Computed values

We ran DFT (PBEsol) on the Si2 V1 Zr2 (100) surface [P4/mbm, tetragonal] (6.6 Å slab) and found that its electronic DOS in a window of about ±0.2 eV centered on the Fermi energy is 0.802 states/eV per atom, its degree of spin polarisation around EF is -3.05 % and its largest local magnetic moment (spin contribution) is 1.598 Bohr magnetons.

We ran r²SCAN+D3(BJ) on the Nowotny–Juza lithium zinc arsenide (110) surface (12.5 Å slab) and found that its VBM depth below vacuum is 4.11 eV.

When a neutral In vacancy in InGa3Te2Se2 [R3m] (32-atom cell, from the pure elements) is calculated with PET-OMat-S+D3(BJ) (machine-learned potential), the defect formation energy is 2.13 eV.

We ran DFT (PBEsol) on Fe5 Ni7 [C2/m, monoclinic] and found that its net magnetization is 1.44 μB per atom.

When arsenic on the germanium site in Ge1 Si2 Sn1 [P-3m1, trigonal] (sublattice concentration 1/8) is calculated with r2SCAN meta-GGA, the substitutional energy is 0.51 eV.

When zinc silicate [R-3, rhombohedral] is calculated with r²SCAN+D3(BJ), the electron effective mass m* is 0.39 mₑ.

When rhodium dioxide [Pa-3, cubic] is calculated with SevenNet-l3i5 (machine-learned potential), the formation energy per atom is -0.68 eV per atom. Experiment gives RhO2 (P42/mnm) a formation enthalpy of -0.8462 eV/atom (powder, 298.15 K, solid-state EMF cell).

When Nb4 Ta3 Zr1 [P4/mmm, tetragonal] is calculated with DFT (PBEsol), the electronic DOS in a window of about ±0.4 eV centered on the Fermi energy is 1.462 states/eV per atom.

We ran OFR2 on As1 Na1 Rb2 [P63/mmc, hexagonal] (remark: doubtful: the gap is so narrow that the bands may be inverted) and found that its hole effective mass mh* harmonically averaged over directions is 0.954 mₑ.

When a neutral titanium-site vacancy in N1 Sc1 Sn1 Ti1 [P63mc, hexagonal] (simulation box of 32 atoms) is calculated with DFT-LDA, the electronic DOS in a window of about ±0.4 eV centered on the Fermi energy is 0.432 states/eV per atom.

We ran HSE06 hybrid DFT on Cu1 La2 Mg4 Pt1 [Amm2, orthorhombic] and found that its electronic DOS in a window of about ±0.4 eV centered on the Fermi energy is 0.460 states/eV per atom.

When HfZrRuCo [F-43m] is calculated with PET-OMat-S (machine-learned potential), the softest optical mode frequency at q = 0 (negative if unstable) is 150.1 cm-1.

When Na2ZnCuF6 [Amm2] is calculated with PBEsol+DMFT, the maximum dynamically screened moment of a d shell in the paramagnetic state is 0.962 Bohr magnetons and the maximum instantaneous local moment of a d shell is 0.981 Bohr magnetons.

We ran HSE06 hybrid DFT on Mg3Ti5BiO15 [P1] (middle pair) and found that its calculated largest gap near EF is 2.300 eV and its calculated highest occupied to lowest unoccupied eigenvalue gap is 2.300 eV.

We ran DFT (PBEsol) on Ag1 Ir1 O6 Pd1 Pt1 [R3, rhombohedral] and found that its stiffness matrix element C33 is 181.2 GPa, its stiffness matrix element C44 is 26.67 GPa, its highest Gamma-point phonon wavenumber of the calculated cell is 584.9 cm-1, its ΔH_mix relative to IrPt2AgO6 (R3) and IrPd2AgO6 (R3) is 10.87 meV per atom, its ν (Hill average) is 0.431 and its isotropic aggregate VP is 4.650 km/s.

When a sheet of Bi2S2Te [R3m] (1 layer) is calculated with PET-OMAD-S+D3(BJ) (machine-learned potential), the formation energy per atom is -0.31 eV per atom.